crystal & symmetry & method & volume [Å³ per atom] & experiment \\
\hline
cubic diamond (carbon) & - & MS2 & 6 & volume = 5.67 Å³/atom (303 K, diffraction) \\
BaTe4O9 & C2/c & r2SCANh & 17 & volume = 16.88 Å³/atom (293 K, diffraction) \\
stannite CZTSe & - & DFT-PBE & 24 & volume = 22.93 Å³/atom (diffraction) \\
rock salt cesium fluoride & No. 225 & BEEF-vdW & 30 & volume = 27.11 Å³/atom (diffraction) \\
Sr2PbO4-type cadmium stannate & - & DFT-PBE & 13 & volume = 12.51 Å³/atom (diffraction) \\
hexagonal phosphorus pentoxide & - & DFT-r2SCAN & 16 & volume = 14.48 Å³/atom (diffraction) \\
cubic zirconium tungstate & No. 198 & DFT-HSE06 & 18 & volume = 17.44 Å³/atom (diffraction) \\
half-Heusler titanium nickel tin & - & PBEsol, at 300 K with vibrations, on the crystal relaxed again in that & 17 & volume = 17.47 Å³/atom (diffraction) \\
NaSb & No. 14 & r2SCAN0 & 30 & volume = 29.80 Å³/atom (diffraction) \\
Co2MnGe & Fm-3m & r2SCAN+D3 & 11 & - \\
α-GeTe & R3m & MS2 & 26 & GeTe (Fm-3m): volume = 27.27 Å³/atom (diffraction) \\
Li & Im-3m & DFT-PBEsol & 20 & volume = 21.61 Å³/atom (293 K, diffraction) \\
chalcopyrite copper indium sulfide & No. 122 & rev-vdW-DF2 & 21 & volume = 21.22 Å³/atom (diffraction) \\
rock salt magnesium sulfide & No. 225 & revPBE+D3 & 17 & volume = 17.61 Å³/atom (diffraction) \\
Na$_{2}$ZnGe$_{2}$S$_{6}$ & No. 9 & DFT-r2SCAN & 23 & volume = 22.68 Å³/atom (293 K, diffraction) \\
ZrIr & Pm-3m & PET-OMATPES (a learned potential that was trained on r2SCAN), at its own relaxed structure and not DFT's & 18 & volume = 18.26 Å³/atom (diffraction) \\